compound  space group  system  theory  calculated smallest direct gap [eV]  experiment
BeBrCl  Ima2  -  PBE+D3(BJ)  5.838  -
WMoS4  P-6m2  -2% biaxial strain in the (0001) plane  HSE06  2.426  unstrained Mo0.5W0.5S2 (alloy, P63/mmc): smallest direct gap 1.86 eV (300 K, A exciton transition energy, exciton binding not added)
tin lead oxide (Sn3PbO4)  -  isolated sheet, uniaxial strain εyy = -1.6%, y in-plane and ⊥ shortest lattice vector  rSCAN  3.175  -
sulfur(IV) oxide  Pmc21  -  PBE+D3(BJ)  4.210  -
GeO4Sn  Pmn21  +1.5% [100] uniaxial strain  GW (G₀W₀@PBE)  1.900  -
cubic lanthanum aluminum oxide  -  uniaxial ε_[111] = +1.6%, ε⊥ = 0  PW91  3.576  unstrained LaAlO3 (perovskite, R-3c): band gap 5.6 eV
phase III anhydrous sodium sulfate  -  -  B3LYP  7.198  -
magnesium zinc oxide (Mg5Zn2O7)  R-3m  +4.5% [11-20] uniaxial strain  PBEsol  2.764  -
indium aluminum arsenide (In2AlAs3)  Imm2  at the lattice parameters of In2AlP3  HSE06@PBE  1.741  -
calcium magnesium antimonide (CaMg2Sb2)  P-3m1  -  GW (G₀W₀@PBE)  2.007  -
magnesium metagermanate  R32  (0001) in-plane biaxial strain of +2.4%  SCAN  3.365  unstrained MgGeO3 (Pbca): optical gap 5.68 eV (polycrystal, 295 K, diffuse reflectance)
scandium aluminate  R32  -  GW (G₀W₀@PBEsol)  7.015  -